Compound & Symmetry & System & Functional & Remark & Ionization energy [eV] & experiment \\
\hline
2H-WS2 & P6_3/mmc & sheet, 2L & r2SCAN+rVV10 & - & 5.50 & WS2 (R3m): ionisation energy = 5.74 eV (film, 1 layer) \\
orthorhombic YCuS2(001) surface & P2_12_12_1 & 18.5 Å thick film & LDA & - & 5.68 & - \\
orthorhombic ordered Mg0.5Zn0.5Se(100) surface & Pmn2_1 & 4.1 Å thick film & HSEsol & - & 6.80 & - \\
trigonal RbPbTlBr6(11-20) surface & P312 & 11.3 Å thick film & PBEsol+D3(BJ) & - & 6.54 & - \\
MgAg2SiSSe3 & Cm & (010) surface, 16.2 Å film & HSE06 & - & 6.31 & - \\
BaPdO3 & C2/m & (100) surface, 4.9 Å film & r2SCAN+rVV10 & - & 3.68 & - \\
tetragonal Rb2CaCl2I2(100) surface & I4/mmm & 5.3 Å thick film & HSE06 & - & 6.49 & - \\
trigonal HfTi2SiC4(11-20) surface & P3m1 & 8.4 Å thick film & r2SCAN+rVV10 & - & 3.97 & - \\
rhombohedral AuAlS2(11-20) surface & R-3m & 12.3 Å thick film & r²SCAN & - & 6.15 & - \\
orthorhombic Sc2In2GaN5(010) surface & Immm & 4.6 Å thick film & HSE06 & - & 4.67 & - \\
Tl2SeI4 & I4/mmm & (101) surface, 17.6 Å film & PBEsol & - & 5.18 & - \\
orthorhombic Rb2AgNbS4(100) surface & Fddd & 5.8 Å thick film & HSE12 & - & 4.38 & - \\
PdSeO3 & - & neutral Pd vacancy in a sheet, 40-atom cell & r2SCAN+rVV10 & doubtful & 5.81 & - \\
hexagonal PbSe(10-10) surface & P6_3/mmc & 14.6 Å thick film & LDA & - & 4.84 & - \\
monoclinic Cs2HfCl4Br2(110) surface & C2/m & 12.7 Å thick film & r²SCAN & - & 6.24 & - \\
tetragonal Cs2CuBrCl6(100) surface & I4/mmm & 3.7 Å thick film & HSE06 & - & 7.03 & - \\
monoclinic LiSbS(100) surface & P2_1/m & 8.8 Å thick film & PBEsol & - & 4.70 & - \\
monoclinic Cs2TiF4Cl2(010) surface & C2/m & 13.7 Å thick film & PBEsol & - & 7.13 & - \\
RaO & P63/mmc & (11-20) surface, 7.8 Å film & r2SCAN+SOC & - & 2.13 & - \\
cubic Ba2AuSb(110) surface & Fm-3m & 14.3 Å thick film & PBEsol+D3 & - & 3.17 & - \\
rhombohedral RbTlI2(10-10) surface & R-3m & 7.2 Å thick film & HSE06 & - & 4.99 & - \\
Y4Zr3O12 & R-3 & (0001) surface, 8.8 Å film & PBEsol & - & 6.78 & - \\
tetragonal RbKCdO2(110) surface & I4mm & 11.3 Å thick film & PBEsol & - & 4.00 & - \\
monoclinic BaAuSbTe3(010) surface & P2_1/m & 4.4 Å thick film & HSE06 & - & 4.94 & - \\